Simulation summary

Within r²SCAN+SOC, the (110) surface of SrSn4 (space group Cmcm) (4.6 Å film) is found to have a density of states within about 0.2 eV of the Fermi level of 0.339 states/eV per atom.

Mg_Al in YAlGeO5 (space group Pbam) (1/4 substitution) was studied in DFT-PBEsol, where its net spin moment of the cell equals 0.977 μB and its largest spin moment on one atom equals 0.295 μB.

Within DFT-PBEsol, the (100) face of Pt4Zn3Ga (space group I4/mmm) (film 8.0 angstroms in thickness) is found to have a density of states within about 0.2 eV of the Fermi level of 0.329 states/eV per atom.

Within DFT (r2SCAN), Pd3AgCuAu3In4 (space group P3m1) is found to have a volume of 17.5 Å³/atom.

Within DFT-PBEsol, a neutral N vacancy in Sr3FeN3 (space group P63/m) (28-atom cell) is found to have a density of states within about 0.4 eV of the Fermi level of 0.410 states/eV per atom, a spin polarisation near the Fermi level of -9.64 %, a net spin moment of the cell of 0.853 μB and a largest spin moment on one atom of 1.445 μB.

RuRhNiAl3 (space group P4mm) was studied in PET-OMat-S (machine-learned potential), where its shear modulus (Hill average) equals 101.8 GPa, its Young's modulus (Hill average) equals 256.8 GPa, its elastic constant C11 equals 292.0 GPa, its elastic constant C12 equals 126.1 GPa, its elastic constant C13 equals 114.5 GPa and its elastic constant C33 equals 317.9 GPa.

Within BEEF-vdW, neutral H_i in HfTaTi2Se8 (space group Cm) (supercell of 36 atoms) is found to have a density of states within about 0.4 eV of the Fermi level of 0.426 states/eV per atom.

Within hybrid DFT (HSE06), MgZrPtAg (space group F-43m) is found to have a calculated band gap of 0.00 eV.

Within hybrid DFT (HSE06), CrIr (space group Pmma) is found to have a density of states within about 0.2 eV of the Fermi level of 0.632 states/eV per atom.

Within HISS, a (001) film of Ti3Zn2O (≈8-Å-thick layer with the outermost Ti substituted by Zr, indices in the ordered crystal's lattice basis) (remark: doubtful: this k-mesh is coarse for a metal) is found to have a work function of 3.38 eV.

Within r²SCAN+D3(BJ), ThOI2 (space group R3m) is found to have a calculated band gap of 1.86 eV.

Within r²SCAN+SOC, the (10-10) face of Hf6VAs2 (space group P-62m) (film 19.1 angstroms in thickness) is found to have a density of states within about 0.2 eV of the Fermi level of 0.818 states/eV per atom.

Within DFT-PBEsol, Cr3Si-type Mo3Pt is found to have a volume of 15.2 Å³/atom. Measurements on it find a volume of 15.50 Å³/atom (diffraction).

CsVS3 (space group P-1) was studied in DFT-PBEsol, where its density of states within about 0.2 eV of the Fermi level equals 0.386 states/eV per atom, its spin polarisation near the Fermi level equals -36.90 % and its largest spin moment on one atom equals 0.397 μB.

Within PET-OMat-S (machine-learned potential), RbK3In4Sb4H4 (space group R3m) is found to have a formation energy of -0.27 eV/atom.

Te_Si in Ca3SiO (space group Imma) (1/6 substitution) was studied in DFT-PBEsol, where its substitution energy equals -0.54 eV.